Formula & Symmetry & Case & Functional & Remark & Result & measured \\
\hline
CaAgGeSi$_{2}$ & I4mm & - & PBEsol & - & K$_{0}$ 78 GPa & - \\
MgSn$_{5}$ & R32 & - & r2SCAN & - & ρ$_{0}$ × λ (∥ c) 10.73 10⁻¹⁶ Ω m² & - \\
TiNb2AlC2 & P63/mmc & - & r2SCAN & - & D$_{calc}$ 6.028 g/cc; mean nearest-neighbour (NN) spacing 2.282 Å; lattice constant a 3.097 Å; lattice parameter c 18.89 Å; ⟨d⟩ from the Nb site to its 3 NNs 2.157 Å & - \\
alpha-FeSi$_{2}$ & - & - & HISS & - & calculated E$_{g}$ 0.00 eV & FeSi2 (β, Cmce): band gap 0.85 eV (direct) \\
Nb$_{2}$PtNi & P4/mmm & - & r2SCAN & - & ΔE$_{f}$ -0.43 eV per atom & - \\
HfO2 & Pca21 & -0.5% uniaxial strain along [100] & PBEsol & - & volume per atom 11.0 Å³/atom & unstrained HfO2 (P21/c): volume 11.53 Å³/atom (diffraction) \\
CdGePAs & I2$_{1}$2$_{1}$2$_{1}$ & - & r2SCAN & - & Voigt–Reuss–Hill shear modulus 34.79 GPa; Hill-averaged Young's modulus 89.10 GPa; Poisson's ratio ν$_{H}$ in the Hill approximation 0.281; aggregate compressional wave velocity V$_{P}$ 4.744 km/s; polycrystalline transverse sound velocity 2.620 km/s & - \\
La$_{3}$FeSn & P4mm & - & N12 & - & ΔE$_{f}$ -0.44 eV per atom & - \\
ordered Sn$_{2.5}$Ge$_{0.5}$C$_{2}$ & I$\bar{4}$m2 & - & PBEsol & - & lowest zone-center optical phonon frequency (negative if imaginary) 40.60 cm⁻¹ & - \\
ReB2-type RuB2 & P63/mmc & -1% uniaxial strain along [0001] & HSE06 & - & calculated E$_{g}$ 0.00 eV & unstrained RuB2 (Pmmn): band gap 0 eV (a metal, no gap) \\
YWO$_{4}$ & Cmmm & (001) in-plane biaxial strain of -3%, no out-of-plane cell relaxation & PET-OMAD-S (machine-learned potential) & - & lowest zone-center optical phonon frequency (negative if imaginary) -110.3 cm⁻¹ & - \\
BaWS$_{4}$ & I4$_{1}$/a & - & PBEsol & - & average ε$_{∞}$ 6.131; orientationally averaged refractive index in the long-wavelength limit 2.476 & - \\
AuIn & P6$_{3}$/mmc & - & PBEsol & - & volume per atom 21.9 Å³/atom & - \\
ordered TiTaSi$_{0.25}$Ge$_{0.75}$ & Amm2 & - & HSE06 & - & ΔE$_{f}$ -0.55 eV per atom & - \\
ZrRuGa & Imma & - & r²SCAN+SOC & - & volume per atom 16.5 Å³/atom & - \\
CsTlIn$_{2}$I$_{4}$ & P2/m & ε_[010] = -1%, uniaxial & PBEsol & - & volume per atom 43.6 Å³/atom & - \\
fluorite-type PtIn$_{2}$ & - & (111) biaxial strain, ε = -2.4% & LAK & - & volume per atom 22.7 Å³/atom & unstrained PtIn2 (Fm-3m): volume 21.48 Å³/atom (diffraction) \\
ordered Cd$_{0.4}$Hg$_{0.4}$Zn$_{0.2}$S & R3m & - & PET-OMat-S (machine-learned potential) & - & lowest zone-center optical phonon frequency (negative if imaginary) 22.58 cm⁻¹ & - \\
PbB2O3F2 & P31m & - & r²SCAN+rVV10 & - & ΔE$_{f}$ -2.64 eV per atom & - \\
W$_{2}$MoPt & Pmmm & - & MACE-MPA-0 (machine-learned potential) & - & lowest zone-center optical phonon frequency (negative if imaginary) -36.80 cm⁻¹ & - \\
Ti$_{4}$AgAl$_{3}$ & I4/mmm & - & PBEsol & - & lowest zone-center optical phonon frequency (negative if imaginary) 123.0 cm⁻¹; phonon contribution to the basal-plane electrical resistivity at 300 K 19.66 uOhm cm; ρ$_{c}$ (phonon-limited, 300 K) 96.58 uOhm cm; e-ph coupling constant 0.335; average distance an electron travels between collisions at 300 K 5.350 nm & - \\
VNb$_{2}$ & P$\bar{3}$m1 & - & HSE06 & doubtful & mean Fermi velocity ⟨v$_{F}$⟩ 3.166 10⁵ m/s & - \\
alpha-V$_{2}$O$_{5}$ & Pmmn & - & PBE0 & - & calculated min. direct gap 4.490 eV & smallest direct gap 2.3 eV (powder, diffuse reflectance) \\
MnPd5P & P4/mmm & on the lattice of MnNi5P & PBEsol+DMFT & - & max. long-lived d moment (PM state) 3.709 μ_B; instantaneous d-shell moment (maximum over sites) 3.835 μ_B & - \\
Mg$_{3}$PtSi$_{3}$Ge$_{2}$ & P$\bar{6}$2m & - & PET-OMAD-S (machine-learned potential) & without LO-TO splitting & top zone-centre optical mode 310 cm⁻¹ & - \\
CuAlS2 & P63/mmc & - & PBEsol & without LO-TO splitting & top zone-centre optical mode 498 cm⁻¹ & CuAlS2 (I-42d): highest zone-centre phonon 446 cm⁻¹ (single crystal, 300 K, Raman scattering) \\
Y$_{3}$PdZn$_{2}$ & P4/mmm & - & PBEsol & - & bulk resistivity at room temperature 42.3 uOhm cm & - \\
Li$_{2}$HfBr$_{2}$I$_{4}$ & C2/m & - & PBEsol & doubtful & CBM effective mass 1.02 mₑ & - \\
Ge2N2O & Cmc21 & - & GAM & - & volume per atom 14.2 Å³/atom & volume 13.68 Å³/atom (diffraction) \\
TiTaNb$_{2}$N$_{4}$ & P4mm & same cell size and shape as HfTaNb$_{2}$N$_{4}$ & HSE06 & - & calculated E$_{g}$ 0.00 eV & - \\
Ti$_{3}$PtS$_{4}$Se$_{2}$Te$_{2}$ & P1 & same cell size and shape as Sn$_{3}$PtS$_{4}$Se$_{2}$Te$_{2}$ & BEEF-vdW & doubtful: it relaxed to a cell whose proportions differ from the given one's by over 8% & calculated E$_{g}$ 0.65 eV & - \\
LaRhP & I4$_{1}$md & ε_[110] = -2.4%, uniaxial & HSE06 & - & density of states within about 0.2 eV of the Fermi energy 0.383 states/eV per atom; energy relative to the unstrained structure 4.617 meV atom⁻¹; uniaxial tensile stress (negative in compression) -3.142 GPa & - \\